Calculated properties

Task: estimate the r2SCAN+D3(BJ) result for Cs₃ReO₄ [I4̄2m] (remark: doubtful).
Answer: mean electron mass 1.85 m_e

Q: What does HSE06 give for YNiLiSi₂ [I4̄m2]?
A: The density of states within about 0.2 eV of the Fermi level is 0.329 states/eV per atom, the shear modulus (Hill average) is 70.61 GPa, the Young's modulus (Hill average) is 172.6 GPa, the elastic constant C11 is 194.2 GPa, the elastic constant C12 is 53.16 GPa and the elastic constant C13 is 69.27 GPa.

Task: estimate the HSE06 result for Ba₂PBr [R3̄m].
Answer: calculated band gap 1.9 eV

Q: What does B3PW91 give for Ba₂PtH₄ [I4/mmm]?
A: The calculated band gap is 2.8 eV.

Q: What does MACE-MPA-0 (machine-learned potential) give for ordered Cd₀.₂Mg₀.₈O [I4̄m2]?
A: The elastic constant C44 is 58.78 GPa, the Poisson's ratio (Hill average) is 0.331, the longitudinal speed of sound in a polycrystal is 6.511 km/s, the transverse speed of sound in a polycrystal is 3.276 km/s and the elastic Debye temperature is 464.7 K.

Q: What does HSE06 give for In₃AlN₃Sb [P3m1] (on the lattice of In3AlN3As)?
A: The density of states within about 0.2 eV of the Fermi level is 0.128 states/eV per atom.

Q: What does r2SCAN give for LaScTa2O8 [C2] (-2% biaxial strain in the (100) plane) (remark: without LO-TO splitting)?
A: The top optical phonon is 821 cm-1.

Task: estimate the r2SCAN result for Zr3N4 [Fd-3m].
Answer: lowest optical phonon at the zone centre (negative if imaginary) 77.95 cm⁻¹

Q: What does PET-MAD-S 1.6 (machine-learned potential) give for CdZrZn₂ [P4/mmm] (on the lattice of MgZrZn2)?
A: The lowest optical phonon at the zone centre (negative if imaginary) is 93.62 cm⁻¹.

Task: estimate the spline MEAM (force field) result for open-framework silicon (Si24) [Cmcm] (+0.8% uniaxial strain along [010]).
Answer: volume 21 Å³/atom
Experiment gives unstrained Si (Fd-3m) a volume of 20.02 Å³/atom (300 K, diffraction).

Task: estimate the HSE12s result for dimanganese nitride [P6₃/mmc] (+2.4% biaxial strain in the (0001) plane).
Answer: density of states within about 0.2 eV of the Fermi level 0.308 states/eV per atom, energy relative to the unstrained cell 15.94 meV/atom and mean in-plane stress, positive in tension 11.18 GPa

Q: What does r2SCAN give for WAlSeS3 [Amm2]?
A: The energy of formation is -0.6 eV/atom.

Task: estimate the optB88-vdW result for Pt₃Pd₃Ag₃InGa₂ [Cmm2].
Answer: density of states within about 0.4 eV of the Fermi level 0.284 states/eV per atom

Task: estimate the r2SCAN+rVV10 result for PdPt₂Te₃Se₃ [R3].
Answer: volume 22 Å³/atom

Task: estimate the LDA result for Al2B3As3Sb2 [Imm2].
Answer: energy of formation 0.2 eV/atom

Task: estimate the r2SCAN result for zinc-blende cadmium sulfide (+1% biaxial strain in the (111) plane).
Answer: mean lattice thermal conductivity at 300 K 16.59 W/(m K), lattice thermal conductivity across the c axis at 300 K 16.74 W/(m K), lattice thermal conductivity along the c axis at 300 K 16.29 W/(m K) and mean lattice thermal conductivity at 300 K with a single isotope of each element 17.52 W/(m K)
Measurements on unstrained CdS (P63mc) find a thermal conductivity of 0.2 W/(cm K) (300 K) and a thermal conductivity of 20 W/(m K) (along c, 300 K). Measurements on unstrained CdS (greenockite, P63mc) find a thermal conductivity of 14 W/(m K) (in the basal plane).